{"formula": "tetragonal TlCdZn₂O₄", "sg": "I-42m", "xc": "r2SCAN", "volume [Å³ per atom]": 14.5}
{"formula": "tetragonal MgBe₂S₃", "sg": "P-4m2", "xc": "HSE06", "volume [Å³ per atom]": 16.8}
{"formula": "Ba2Mg(BO3)2", "sg": "R-3m", "xc": "r2SCAN0", "volume [Å³ per atom]": 12.3, "experimental value": "volume 12.38 Å³/atom (diffraction)"}
{"formula": "orthorhombic InGa₃", "sg": "Cmcm", "xc": "r2SCAN+rVV10", "volume [Å³ per atom]": 20.0}